Crystal  Space group  System  Functional  Remark  Result  expt.
NaCd  Pmmn  -1.2% strain applied along the [100] axis  MACE-MPA-0 (machine-learned potential)  doubtful: it relaxed to a cell whose proportions differ from the given one's by over 8%  energy relative to the unstrained cell 0.075 meV/atom; uniaxial stress, positive in tension -0.076 GPa  -
CoCrO4  Cmcm  -  PBE  -  lattice constant a 5.563 Å; lattice constant b 8.303 Å; lattice constant c 6.139 Å; density 4.098 g/cm³; mean distance to the nearest neighbour 1.721 Å; shortest distance from Cr to its first shell of neighbours 1.636 Å  a = 5.524, b = 8.308, c = 6.234 Å (diffraction, on the paper's own axes); CoCrO4 (phase not stated): density = 4 g/cm³ (298 K)
zirconium germanate  P2/c  -  PBE  without LO-TO splitting  top optical phonon 805 cm-1  ZrGeO4 (I41/a): highest zone-centre phonon = 802 cm⁻¹ (powder, Raman spectroscopy)
InGaAl8Sb10  Cm  -  PET-MAD-S 1.6 (machine-learned potential)  -  energy of formation -0.25 eV/atom  -
TaW2N3  I4/mmm  -  PBEsol  -  density of states within about 0.2 eV of the Fermi level 0.557 states/eV per atom  -
ordered AlSe0.5S0.5  P3m1  -  PET-OMAD-S+D3(BJ) (machine-learned potential)  -  volume 21.9 Å³/atom  -
Y4PO4Cl  C2/m  -  HSE06@PBE  -  theoretical band gap 1.53 eV  -
orthorhombic nickel germanide  -  -1.6% (100) biaxial strain  PBEsol  -  lattice constant a 5.417 Å; lattice constant b 3.387 Å; lattice constant c 5.642 Å; density 8.426 g/cm³; mean distance to the nearest neighbour 2.323 Å; shortest distance from Ge to its first shell of neighbours 2.323 Å  NiGe (Pnma): a = 5.381, b = 3.428, c = 5.811 Å (diffraction, on the paper's own axes)